Calculated properties

According to r2SCAN meta-GGA, Br replacing S (Br_S) (3-fold site) in a sheet of Bi2S3 (1 in every 18 substituted) has a theoretical maximum bandgap in the neighbourhood of the Fermi energy of 1.736 eV and a theoretical E_LUMO − E_HOMO of 0.000 eV.

In experiments on Zn0.6Mg0.4O (alloy, wurtzite, P63mc), the optical gap is 4.35 eV (film, 298 K, direct-gap plot, excitonic edge, barrier layer, optical transmittance). According to HSE06 hybrid DFT, Mg2Zn3O5 (R3m) has a theoretical maximum bandgap in the neighbourhood of the Fermi energy of 2.869 eV and a theoretical E_LUMO − E_HOMO of 2.869 eV.

According to DFT-LDA, a neutral Se-on-S antisite (site 4 of 6) in Mo4S6TeSe (Cm) (24-atom cell) has a theoretical maximum bandgap in the neighbourhood of the Fermi energy of 0.437 eV and a theoretical E_LUMO − E_HOMO of 0.437 eV.

According to AM05, In replacing Ge (In_Ge) in GeSi4C5 (P3m1) (1 in every 4 substituted) has a theoretical maximum bandgap in the neighbourhood of the Fermi energy of 0.766 eV and a theoretical E_LUMO − E_HOMO of 0.000 eV.

According to PBE+D3(BJ), Ga4TeSe3 (P3m1) has a theoretical maximum bandgap in the neighbourhood of the Fermi energy of 0.434 eV and a theoretical E_LUMO − E_HOMO of 0.434 eV.

At the HSE06 hybrid DFT level, neutral antisite Ge on the Si sublattice (Ge_Si) (site 2 of 4) in Ge2Si (P3m1) (36 atoms/cell) shows a theoretical maximum bandgap in the neighbourhood of the Fermi energy of 1.048 eV and a theoretical E_LUMO − E_HOMO of 1.048 eV.

At the HSE06@PBE level, a neutral Cl-on-I antisite in CsICl2 (R-3m) (32-atom cell) shows a theoretical maximum bandgap in the neighbourhood of the Fermi energy of 2.929 eV and a theoretical E_LUMO − E_HOMO of 2.929 eV.

According to DFT (PBE), a neutral O monovacancy (V_O) (site 2 of 4) in CdZn5O6 (R3) (24 atoms/cell) has a theoretical maximum bandgap in the neighbourhood of the Fermi energy of 0.901 eV and a theoretical E_LUMO − E_HOMO of 0.901 eV.

According to HSE06@PBE, a neutral In monovacancy (V_In) in monoclinic InNbO4 (24 atoms/cell) has a theoretical maximum bandgap in the neighbourhood of the Fermi energy of 2.920 eV, a theoretical E_LUMO − E_HOMO of 1.480 eV, a net magnetic moment of the simulation cell (spin only) of 2.999 μ_B and a maximum atom-resolved spin moment of 0.681 μ_B.

At the DFT (PBEsol) level, Zn2HfSnO6 (R3) shows a theoretical maximum bandgap in the neighbourhood of the Fermi energy of 2.629 eV and a theoretical E_LUMO − E_HOMO of 2.629 eV.

In the lab, HfO2 (P21/c) shows a band gap of 5.7 eV (monoclinic). According to PBE0, monoclinic HfO2 has a theoretical maximum bandgap in the neighbourhood of the Fermi energy of 6.405 eV and a theoretical E_LUMO − E_HOMO of 6.405 eV.

According to r2SCAN meta-GGA, neutral interstitial F (F_i) in Ba2TiPbO6 (P4mm) (30 atoms/cell) has a theoretical maximum bandgap in the neighbourhood of the Fermi energy of 0.450 eV and a theoretical E_LUMO − E_HOMO of 0.000 eV.

According to DFT (PBEsol), Si replacing Al (Si_Al) (4-fold site) in MgAl2O4 (R3m) (1 in every 8 substituted) has a theoretical maximum bandgap in the neighbourhood of the Fermi energy of 1.919 eV and a theoretical E_LUMO − E_HOMO of 0.114 eV.

At the revPBE level, a neutral Al monovacancy (V_Al) (6-fold site) in Ga2Al2GeO8 (Cm) (26 atoms/cell) shows a theoretical maximum bandgap in the neighbourhood of the Fermi energy of 2.453 eV and a theoretical E_LUMO − E_HOMO of 0.075 eV.

According to HSE06@PBE, LiCaP (P31m) has a theoretical maximum bandgap in the neighbourhood of the Fermi energy of 2.343 eV and a theoretical E_LUMO − E_HOMO of 2.343 eV.

At the PBE+D3(BJ) level, neutral interstitial Li (Li_i) in Al4SbPAs2 (Pm) (32 atoms/cell) shows a theoretical maximum bandgap in the neighbourhood of the Fermi energy of 0.608 eV and a theoretical E_LUMO − E_HOMO of 0.000 eV.

According to HSE06@PBE, Pb replacing Al (Pb_Al) in alpha-LiAlO2 (R-3m) (+1% biaxial strain in the (0001) plane (cubic {111}), 1 in 13 substituted) (remark: doubtful) has a theoretical maximum bandgap in the neighbourhood of the Fermi energy of 3.318 eV.

Experiment gives MoSSe (Janus 1H monolayer, P3m1) an optical gap of 1.75 eV (monolayer, 77 K, photoluminescence). According to optB88-vdW, a neutral native S interstitial (S_i) in MoSSe (P63mc) (24 atoms/cell) has a theoretical maximum bandgap in the neighbourhood of the Fermi energy of 0.239 eV and a theoretical E_LUMO − E_HOMO of 0.239 eV.

At the PBE0@PBE level, a neutral O monovacancy (V_O) (next to 2 Ge and 1 Si) in GeSiO4 (Cmmm) (24 atoms/cell) shows a theoretical maximum bandgap in the neighbourhood of the Fermi energy of 4.102 eV and a theoretical E_LUMO − E_HOMO of 4.102 eV.

When Si0.8Ge0.2 (alloy, amorphous) is measured, the optical gap is 1.62 eV (film, hydrogenated (a-Si1-xGex:H), glow discharge). At the SCAN level, GeSi4 (R-3m) shows a theoretical maximum bandgap in the neighbourhood of the Fermi energy of 0.764 eV and a theoretical E_LUMO − E_HOMO of 0.764 eV.

According to HSE06@PBE, Ge replacing Sb (Ge_Sb) in PbSb2O3S3 (Cm) (1 in every 6 substituted) (remark: doubtful) has a theoretical maximum bandgap in the neighbourhood of the Fermi energy of 1.255 eV.

At the r2SCAN meta-GGA level, Te replacing I (Te_I) (next to 6 Na) in KNa3I4 (Pm-3m) (1 in every 16 substituted) shows a theoretical maximum bandgap in the neighbourhood of the Fermi energy of 3.463 eV.

According to DFT (PBEsol), Cd replacing Al (Cd_Al) in CuZn2AlSe4 (I-42m) (1 in every 4 substituted) has a theoretical maximum bandgap in the neighbourhood of the Fermi energy of 0.733 eV and a theoretical E_LUMO − E_HOMO of 0.000 eV.

At the DFT-LDA level, a sheet of MoTe4Br shows a theoretical maximum bandgap in the neighbourhood of the Fermi energy of 0.883 eV and a theoretical E_LUMO − E_HOMO of 0.883 eV.

Measurements on CdZn4S5 (alloy, F-43m) find a band gap of 3.25 eV (film, 190 nm, optical absorption). At the HSE06@PBE level, a neutral S monovacancy (V_S) (site 1 of 5) in CdZn4S5 (Cm) (30 atoms/cell) shows a theoretical maximum bandgap in the neighbourhood of the Fermi energy of 2.678 eV and a theoretical E_LUMO − E_HOMO of 2.678 eV.

According to LDA+U, Al substituting for Cd in CdZnSn2O6 (R3) (1 in 4) has a theoretical maximum bandgap in the neighbourhood of the Fermi energy of 1.256 eV and a theoretical E_LUMO − E_HOMO of 0.000 eV.

In experiments on undoped BAs (cubic (zinc blende), F-43m), the band gap is 1.82 eV (single crystal, 300 K, UV-visible absorption). According to DFT (PBE), Se replacing As (Se_As) in wurtzite BAs (P63mc) (1-in-18 doping, with -2% equibiaxial strain parallel to (0001)) has a theoretical maximum bandgap in the neighbourhood of the Fermi energy of 0.956 eV and a theoretical E_LUMO − E_HOMO of 0.000 eV.

At the DFT (PBEsol) level, F replacing O (F_O) (site 1 of 3) in GeSi3O8 (Cmmm) (1 in every 16 substituted) shows a theoretical maximum bandgap in the neighbourhood of the Fermi energy of 2.673 eV and a theoretical E_LUMO − E_HOMO of 0.000 eV.

According to DFT (PBEsol), neutral interstitial Li (Li_i) in Sc2GaAlO6 (R3) (40 atoms/cell) has a theoretical maximum bandgap in the neighbourhood of the Fermi energy of 3.740 eV and a theoretical E_LUMO − E_HOMO of 0.000 eV.

According to DFT (PBE), Se replacing I (Se_I) (4-fold site) in Fe2P-type BaI2 (x_Se = 8.33%) has a theoretical maximum bandgap in the neighbourhood of the Fermi energy of 2.062 eV and a theoretical E_LUMO − E_HOMO of 0.619 eV.

At the HSE06 hybrid DFT level, C replacing N (C_N) (next to 2 B) in Ga2AlB2N5 (Imm2) (1 in every 25 substituted) shows a theoretical maximum bandgap in the neighbourhood of the Fermi energy of 2.111 eV, a theoretical E_LUMO − E_HOMO of 1.784 eV, a net magnetic moment of the simulation cell (spin only) of 1 μ_B and a maximum atom-resolved spin moment of 0.300 μ_B.

At the DFT (PBE) level, Sc replacing Y (Sc_Y) in Y2CaSe4 (I41/amd) (1 in every 8 substituted) shows a theoretical maximum bandgap in the neighbourhood of the Fermi energy of 2.040 eV and a theoretical E_LUMO − E_HOMO of 2.040 eV.